Calculated properties

compound & space group & system & method & remark & result & experiment \\
\hline
Se1 Te1 Zn2 (11-20) surface & P3m1 & 4.1 Å thin film & PW91 & - & calculated band gap 3.00 eV & bulk ZnSe0.5Te0.5 (alloy, F-43m): band gap 2.3 eV \\
O2 Sn1 & P-3m1 & - & SevenNet-l3i5+D3(BJ) (machine-learned potential) & - & volume 13.3 Å³/atom & O2 Sn1 (P42/mnm): volume 11.91 Å³/atom (diffraction) \\
As1 B1 In1 P1 (100) surface & Pmn2_1 & 3.7 Å thin film & DFT (PBEsol) & - & electron affinity 4.14 eV & - \\
R-Nb2O5 & C2/m & (100) surface, 19.3 Å film & RPBE & - & electron affinity 4.33 eV & Nb2O5 (phase not stated): electron affinity 4.33 eV \\
Cs1 Rb1 Se4 Te1 & Cm & neutral tellurium-on-selenium antisite defect (site 2 of 2), relative to the pure elements, supercell of 28 atoms & DFT (r2SCAN) & - & formation energy 0.20 eV & - \\
Ga2 S1 Se1 & - & sheet & hybrid DFT (HSE06) & - & ionization energy 6.51 eV & - \\
tetragonal LaC2 & - & sulfur substituting for carbon, substitution level 1/16 & DFT (r2SCAN) & - & density of states within about 0.4 eV of the Fermi level 0.308 states/eV per atom & - \\
Al1 Ga2 Sb3 & P1 & germanium substituting for gallium (site 2 of 4), substitution level 1/8 & AM05 & doubtful: it includes the strain energy of another functional's geometry & substitution energy 0.87 eV & - \\
As1 La2 P3 Pd4 & Amm2 & - & LAK & - & calculated band gap 0.00 eV & - \\
HfTiS2Se2 & P3m1 & P substituting for S (next to 3 Hf), 1 in 8 & DFT (PBE) & doubtful: it includes the strain energy of another functional's geometry & substitution energy 2.29 eV & - \\
Pt1 Se4 Sn1 & C2/m & sheet, 3-layer & r2SCAN+D3(BJ)-ATM & - & electron affinity 4.95 eV & - \\
wurtzite GaAs & - & - & DFT (LDA) & - & lattice constant a 3.969 Å; lattice constant c 6.544 Å & a = 3.989, c = 6.564 Å (powder) \\
Ba1 O6 Sn1 Sr1 Zr1 & I-4 & - & DFT (PBEsol) & - & energy of mixing from Sr2ZrSnO6 and Ba2ZrSnO6 in the I4/m structure 7.730 meV/atom & - \\
SnSi5Ge6 & P3m1 & B substituting for Si (site 3 of 5), 1 in 15 & DFT (r2SCAN) & doubtful: it includes the strain energy of another functional's geometry & substitution energy 0.71 eV & - \\
Al3 As1 Ga1 P3 & R3m & - & DFT (LDA) & - & lattice constant a 3.876 Å; lattice constant c 37.99 Å; density 3.210 g/cm³; mean distance to the nearest neighbour 2.360 Å; shortest distance between two atoms 2.345 Å & - \\
C5 Hf4 W1 & R-3m & - & DFT (PBE) & - & density of states within about 0.4 eV of the Fermi level 0.204 states/eV per atom & - \\